Simulation summary

MgZrIrNi [F-43m] by PBEsol → ΔEf -0.53 eV/atom
WPt3 [Pm-3m], on the lattice of WNi3 by MACE-MPA-0 (machine-learned potential) → lowest optical-branch frequency at the BZ center (negative for an imaginary mode) 190.6 cm-1
CoNiHg2 [P4/mmm] by PBEsol (remark: not the ground state; doubtful: it relaxed to a cell whose proportions differ from the given one's by over 8%) → volume per atom 14.7 Å³/atom
Sr2CuO3 [Immm, no. 71], +1% uniaxial strain along [001] by r2SCAN → lowest optical-branch frequency at the BZ center (negative for an imaginary mode) 118.2 cm-1
Ti3RuCN3 [R3m, no. 160] by optPBE-vdW (remark: doubtful: it includes the strain energy of another functional's geometry) → ΔEf -1.17 eV/atom
SrAg2PbCl6 [R-3, no. 148], at 3 GPa by evGW0@r2SCAN → theoretical minimum vertical band gap 5.523 eV
β-TaNO, +1.6% biaxial strain in the (010) plane, other dimensions held by PBEsol (remark: without LO-TO splitting) → top zone-centre optical mode 800 cm-1 [experimental value: unstrained TaNO (P21/c): highest zone-centre phonon 835 cm⁻¹ (powder, Raman at ambient conditions)]
W2Co6AlCu3 [I4mm, no. 107] by PBEsol → mass per unit volume 11.21 g/cm3, avg. NN distance rNN 2.471 Å, a-axis lattice constant 3.755 Å, lattice parameter c 19.74 Å, average distance d_avg from Al to the 8 nearest atoms 2.470 Å, average distance d_avg from Cu to the 8 nearest atoms 2.460 Å
Ag2FeSnS4 [Fmm2] by BEEF-vdW → net magnetization 0.00 μB per atom
As2SO [P-1] by rVV10 → theoretical band-gap energy 0.00 eV
CsCl-type CoFe, +1.2% biaxial strain in the (110) plane by HSE06 → volume per atom 12.0 Å³/atom [experimental value: unstrained CoFe (Pm-3m): volume 11.66 Å³/atom (diffraction)]
Mo2Ru [Cmme, no. 67] by HISS → electronic density of states near the Fermi level (within about 0.2 eV) 0.511 states/eV per atom